Simulation summary

- B-Ta2O5: TASK calculated Eg^dir − Eg (TASK) 0.18 eV
- Sn4Pt2Ir5Ta6Sb3 [No. 5]: r²SCAN formation enthalpy -0.58 eV per atom
- YKCs2H6 [No. 4]: r²SCAN density ρ 3.17 g/cm³, decomposition energy ΔEd (compound minus competing phases) 38 meV/atom, cohesive energy 2.44 eV per atom
- AlCaSiN3 [No. 9]: r²SCAN density ρ 3.25 g/cm³, decomposition energy ΔEd (compound minus competing phases) -17 meV/atom, cohesive energy 5.64 eV per atom [experiment: AlCaSiN3 (Cmc21): density 3.26 g/cm³ (Eu2+-activated phosphor)]
- MnWZr [No. 74]: r²SCAN magnetization M 0.00 μB per atom
- NbHf5C6 [No. 164], (10-14) facet: r²SCAN work function 3.87 eV
- V3S [No. 121]: r²SCAN formation enthalpy -0.62 eV per atom
- SnAlInZnN4 [No. 7]: DD-RSH-CAM with spin-orbit coupling calculated VBM–CBM gap 2.43 eV
- W7RuZr24N48 [No. 8]: r²SCAN magnetization M 0.00 μB per atom
- W4Ti3C7 [No. 194]: r²SCAN density ρ 11.26 g/cm³, decomposition energy ΔEd (compound minus competing phases) 3 meV/atom, cohesive energy 7.63 eV per atom, N(EF) 0.11 per eV per atom
- InGaI4 [Pnna], (012) surface: r2SCAN+rVV10 surface energy 0.18 J m-2
- KZnN2H4F [No. 63]: HSE calculated minimum direct band gap 3.95 eV, density ρ 2.11 g/cm³, decomposition energy ΔEd (compound minus competing phases) 184 meV/atom
- KTaO3 [Pm-3m]: r2SCANh mean atomic volume 12.6 A^3/atom [experiment: volume 12.69 Å³/atom (298 K, diffraction)]
- Na2Tl2V2O7 [P-3]: r²SCAN mean atomic volume 15.4 A^3/atom
- FeCo2Ni2 [P-4m2]: r²SCAN largest local moment 3.12 Bohr magnetons, μ0M 1.72 T, magnitude of the spin polarisation of the Fermi-level density of states 49 %, magnetic energy difference ΔE = E_other − EFM (lowest-energy other order) 25 meV per magnetic atom
- Cd2Sr6As2S5 [No. 166]: r²SCAN modulus of rigidity 34 GPa, elastic modulus (E) 83 GPa
- CdI2-type SiS2: HSE06+D3 mean atomic volume 17.2 A^3/atom [experiment: SiS2 (I-42d): volume 21.34 Å³/atom (diffraction)]
- Nb4O [I4/mmm], (301) surface: r²SCAN surface energy 2.15 J m-2
- TiCa2O4 [No. 61], (100) facet: r²SCAN surface energy 0.96 J m-2
- MgTaN2 [P63/mmc]: r²SCAN formation enthalpy -1.30 eV per atom
- GaTlNaRbF6 [No. 216], (210) facet: r²SCAN surface energy 0.52 J m-2
- CrIn28Mg3N32 [No. 1], (2-10) facet, nonmagnetic calculation: r²SCAN surface energy 1.51 J m-2
- InZnY3CaSe8 [No. 160]: r2SCAN+rVV10 magnetization M 0.00 μB per atom
- LaSi [No. 141]: revTPSS calculated VBM–CBM gap 0.00 eV [experiment: LaSi (Pnma): band gap 0 eV (a metal, no gap)]
- SnSb2Te [No. 160]: HSE calculated VBM–CBM gap 0.00 eV
- Pb2BaO3 [No. 147]: vdW-DF-cx magnetization M 0.00 μB per atom
- Cs2NiO2 [I4/mmm]: r2SCAN+rVV10 modulus of rigidity 11 GPa, elastic modulus (E) 29 GPa
- Au [No. 213]: r²SCAN compression modulus 136 GPa [experiment: Au (phase not stated): bulk modulus 179.3 GPa (single crystal, 75 K, from single-crystal elastic constants)]
- Cu9Sr8BaKP9 [No. 160]: r2SCAN+rVV10 magnetization M 0.00 μB per atom
- AuPdTh4 [No. 97]: r²SCAN mean atomic volume 27.2 A^3/atom
- Sn4Ga5Ti15 [No. 46], N_i center: r²SCAN Eb of one added N atom 2.17 eV, ΔV on adding one N atom 9.3 Å³, difference in total cell magnetic moment (with minus without one interstitial N atom) 3.96 Bohr magnetons
- ThNi2Si2C [I4/mmm]: r²SCAN mean atomic volume 14.5 A^3/atom